When LaSe (Fm-3m) is measured, the volume is 27.65 Å³/atom (diffraction). According to DFT-r2SCAN, rock-salt LaSe (Fm-3m) has an average volume per atom of 28.5 Å³/atom.
Experiment gives CsAu3S2 (P-3m1) a volume of 28.11 Å³/atom (diffraction). At the DFT-r2SCAN level, CsAu3S2 (P-3m1) shows an average volume per atom of 30.0 Å³/atom.
At the PET-MAD-S 1.6 (machine-learned potential) level, tetragonal GaBAs2 (No. 115) ((001) plane strained biaxially by +2%) shows an average volume per atom of 18.4 Å³/atom.
As measured, unstrained MgAl2O4 (Fd-3m) has a volume of 9.45 Å³/atom (diffraction). According to PET-OMAD-S+D3(BJ) (machine-learned potential), magnesium aluminate spinel (No. 227) ((001) plane strained biaxially by -1.5%) has an average volume per atom of 9.2 Å³/atom.